Compound & Space group & System & lab value & Functional & Remark & Computed E_gap [eV] \\
\hline
chalcopyrite zinc tin phosphide & - & - & band gap 1.6 eV (chalcopyrite, direct, approximate value) & HSE06@PBE & - & 1.67 \\
silica(010) surface & #33 & slab thickness = 14.2 Å & bulk SiO2 (amorphous): band gap 8.9 eV (approximate) & r²SCAN & - & 4.50 \\
In4GaAlAs2P4 & #8 & - & - & LAK & - & 1.26 \\
CrMn2O6 & - & 2D sheet & - & PBE & doubtful: the gap is so narrow that the bands may be crossed or inverted & 0.10 \\
Ga2GeTe(11-20) surface & #160 & slab thickness = 6.2 Å & - & LDA & - & 0.00 \\
rock-salt tin selenide & - & - & SnSe (layered orthorhombic, Pnma): band gap 0.86 eV (298 K) & HSE06 & doubtful: the gap is so narrow that the bands may be crossed or inverted & 0.09 \\
calcium chloride & - & slab cut parallel to the (111) plane, thickness: approx. 8 Å & - & PBE+D3 & - & 5.29 \\
Sb4S3Te3(010) surface & #12 & slab thickness = 8.1 Å & - & r²SCAN & - & 1.00 \\
HfZr2SnO8 & #111 & - & - & GW (G0W0 from PBE) & - & 5.21 \\
PdSeS & Pca21 & (010) surface, 17.1 Å film & bulk PdSeS (PdS2 type): band gap 0.65 eV & HSE06+D3(BJ)-ATM & - & 0.48 \\
Ga2Al3As5 & Cm & (11-20) surface, 8.0 Å film & - & HSE06 & - & 1.77 \\
ZrNi & - & slab cut parallel to the (001) plane, t ≈ 8 Å, outermost Ni atoms replaced with Si & - & PBEsol & - & 0.00 \\
KNaGeF6(110) surface & #216 & slab thickness = 8.8 Å & - & PBE & - & 5.29 \\
Pb4SeSTe2 & #10 & - & - & LDA & - & 0.42 \\
In2TeSe & - & 2D sheet & - & PBE0@PBE & - & 2.65 \\
InGaS2(100) surface & #31 & slab thickness = 5.7 Å & - & HSEsol & - & 1.34 \\
magnesium acetylide(001) surface & #139 & slab thickness = 14.1 Å & - & HSE06@PBE & - & 3.34 \\
TaNiB2 & - & slab cut parallel to the (001) plane, t ≈ 8 Å, outermost Ni atoms replaced with Fe & - & PBEsol & - & 0.00 \\
In3AlN4 & #12 & - & - & PBE0 & - & 2.48 \\
ZrSnTe4 & P2/m & sheet, 1 layer & - & rev-vdW-DF2 & - & 0.00 \\
MoFeP(100) surface & #62 & slab thickness = 11.7 Å & - & LDA & doubtful & 0.00 \\
α-copper indium diselenide(110) surface & - & slab thickness = 4.2 Å & bulk CuInSe2 (chalcopyrite, I-42d): band gap 1.04 eV (300 K) & PBE & - & 1.17 \\
CeMn2Ge2(100) surface & #139 & slab thickness = 7.9 Å & - & PBEsol & doubtful & 0.00 \\
CrTaO4 & Cmmm & (010) surface, 6.6 Å film & bulk CrTaO4 (alloy, P42/mnm): band gap 2.82 eV (UV-vis diffuse reflectance) & PBEsol & - & 0.54 \\